Crystal & Symmetry & System & Functional & Result & observed \\
\hline
rutile tin dioxide & P4$_{2}$/mnm, #136 & - & PBEsol on HSE06 bands+SOC & directionally averaged electron mobility at 300 K 346.9 cm2/V·s; basal-plane electron mobility at 300 K 298.4 cm2/V·s; electron mobility along the c axis at 300 K 443.9 cm2/V·s; directionally averaged electron mobility in the plane of the applied strain at T = 300 K 298.4 cm2/V·s; electron mobility perpendicular to the strained plane at 300 K 443.9 cm2/V·s & electron mobility 250 cm²/(V s) (rutile), electron mobility 250 cm²/(V s) (bulk, approximate value) \\
magnesium germanium nitride (MgGeN$_{2}$) & I-42d, #122 & - & PET-OMAD-S (machine-learned potential) & elastic stiffness coefficient c$_{44}$ 130.1 GPa; VRH Poisson's ratio 0.283; longitudinal wave speed c$_{L}$ in a polycrystal 7.585 km s⁻¹; transverse elastic wave velocity in the polycrystal 4.172 km s⁻¹; Θ$_{D}$ (elastic) 608.4 K & - \\
CsCl-type MgPd & Pm-3m & - & GGA-PBE & mean atomic volume 16.2 Å³/atom & volume 15.78 Å³/atom (diffraction) \\
Au-Ga compound AuGa$_{2}$ & Fm-3m, #225 & +3% uniaxial strain along [001], other dimensions held & GGA-PBE & calculated bandgap energy 0.00 eV & unstrained AuGa2 (CaF2 type, Fm-3m): band gap 0 eV (a metal, no gap) \\
indium(I) iodide (InI) & Cmcm, #63 & at 1 GPa & GGA-PBEsol & transverse elastic wave velocity in the polycrystal 1.467 km s⁻¹; Θ$_{D}$ (elastic) 151.6 K & - \\
2H-CuScO2 & P63/mmc & - & GGA-PBEsol & elastic stiffness coefficient c$_{33}$ 395.6 GPa; elastic stiffness coefficient c$_{44}$ 19.23 GPa; VRH Poisson's ratio 0.358; longitudinal wave speed c$_{L}$ in a polycrystal 6.746 km s⁻¹; transverse elastic wave velocity in the polycrystal 3.171 km s⁻¹; Θ$_{D}$ (elastic) 457.6 K & - \\
ilmenite-type magnesium metasilicate & - & at 12 GPa & GGA-PBEsol & mean atomic volume 8.4 Å³/atom & MgSiO3 (R-3) at ambient pressure: volume 8.75 Å³/atom (diffraction) \\
rock-salt ScS & Fm-3m & +2.4% uniaxial strain along [001], other dimensions held & r2SCAN meta-GGA & density of states within about 0.2 eV of the Fermi energy 0.535 states/eV per atom; mean Fermi velocity ⟨v$_{F}$⟩ 7.152 10⁵ m/s; direction-averaged Drude plasma frequency 6.571 eV; ab-plane unscreened plasma frequency 6.654 eV; unscreened plasma frequency along c 6.400 eV; direction-averaged ρλ 8.759 10⁻¹⁶ Ω m² & - \\